DFT results

| compound | symmetry | case | method | remark | volume [Å^3/atom] | observed |
|---|---|---|---|---|---|---|
| tin dioxide | R32 | - | rigid-ion Morse (force field) | - | 29.0 | SnO2 (P42/mnm): volume 11.92 Å³/atom (diffraction) |
| Hg1 Te2 Zn1 | P63mc | - | Stillinger-Weber (force field) | - | 30.9 | - |
| Mg3ZnS4 | C2/m | +2.4% biaxial strain in the (010) plane | PET-OMat-S (machine-learned potential) | - | 18.2 | - |
| Bi1 Li6 Sb1 | R-3m | biaxially strained by -0.5% in the (0001) plane | r²SCAN | - | 17.9 | - |
| Al1 H1 N2 V1 | P-6m2 | biaxially strained by +1% in the (0001) plane | PET-OMat-S (machine-learned potential) | - | 9.2 | - |
| Co1 Fe1 | Pm-3m | - | MEAM (force field) | doubtful: the cells may differ in a second way, such as a distortion that only some of them made, so their differences needn't come from the stated change | 11.7 | volume 11.66 Å³/atom (diffraction) |
| In4Ga3As7 | R3m | -1% biaxial strain in the (0001) plane | SevenNet-l3i5+D3(BJ) (machine-learned potential) | - | 25.8 | - |
| Ge1 O4 Si1 | P2/c | biaxially strained by +2% in the (001) plane | GGA-PBE | - | 8.9 | - |
| 51R-SiC | R3m | - | GFN1-xTB (tight binding) | - | 11.3 | volume 10.34 Å³/atom (51-layer polytype, diffraction) |
| Ag2 Co1 Cu1 | Pmm2 | under 3 GPa | EAM (force field) | - | 14.3 | - |
| hexagonal cadmium telluride | - | - | PBE+rVV10L | - | 35.5 | CdTe (F-43m): volume 34.01 Å³/atom (diffraction) |
| hafnium titanate | P-4m2 | - | MACE-MPA-0+D3(BJ) (machine-learned potential) | - | 10.4 | - |
| Ba2 O6 Sc1 Ta1 | P4/mmm | uniaxial [100] strain of +0.5% | SevenNet-l3i5 (machine-learned potential) | - | 14.5 | - |
| As2 Ga3 P1 | Cm | Cm ordered phase | GFN1-xTB (tight binding) | - | 23.5 | - |
| Ge2SSe | Pmn21 | - | optB88-vdW | - | 23.8 | - |
| MgZnO2 | R-3m | - | GGA-PBE | - | 9.9 | - |
| Rh2NiSn | Fm-3m | - | GGA-PBEsol | - | 14.3 | volume 14.44 Å³/atom (diffraction) |
| HfRhGe | P-62m | - | GGA-PBEsol | - | 16.0 | - |
| rubidium hexafluoroarsenate | R-3 | - | GGA-PBE | - | 18.0 | - |
| TeSe3 | P4/mmm | +0.8% uniaxial strain along [001] | DFT-LDA | - | 23.6 | - |
| CuPt-ordered InGaSb2 | - | - | MACE-MPA-0 (machine-learned potential) | - | 33.0 | - |
| O6 Pb2 Sn1 Zr1 | Pmm2 | biaxially strained by +1.2% in the (010) plane | PET-OMAD-S (machine-learned potential) | - | 14.3 | - |
| CuInGeS4 | I-4 | - | CHGNet 0.3.0 (machine-learned potential) | - | 23.0 | - |
| CaF2 | Fm-3m | +0.75% uniaxial strain along [110] | PBE+D3(BJ) | - | 13.7 | unstrained CaF2 (Fm-3m): volume 13.59 Å³/atom (298 K, diffraction) |
| Cr2 N5 Ti2 Zr1 | R3m | - | GGA-PBE | - | 9.8 | - |
| Mo1 S1 Se1 | P-6m2 | - | PBE+D3(BJ) | - | 18.4 | - |
| Mn2SeTe | P-6m2 | +0.5% biaxial strain in the (11-20) plane | PET-OMat-S (machine-learned potential) | - | 21.4 | - |
| gadolinium nitride | Fm-3m | - | r²SCAN+D3(BJ) | - | 15.2 | volume 15.62 Å³/atom (diffraction) |
| technetium dioxide | P42/mnm | - | GGA-PBE | - | 10.9 | - |
| Mo1 S4 W1 | P-6m2 | - | optB88-vdW | - | 18.4 | - |
| Al3 Ni2 | R-3m | biaxially strained by +2% in the (11-20) plane | GGA-PBEsol | - | 13.6 | - |
| Co8 Nb1 Ti3 | P-4m2 | uniaxial [110] strain of +1% | PET-OMat-S (machine-learned potential) | - | 12.4 | - |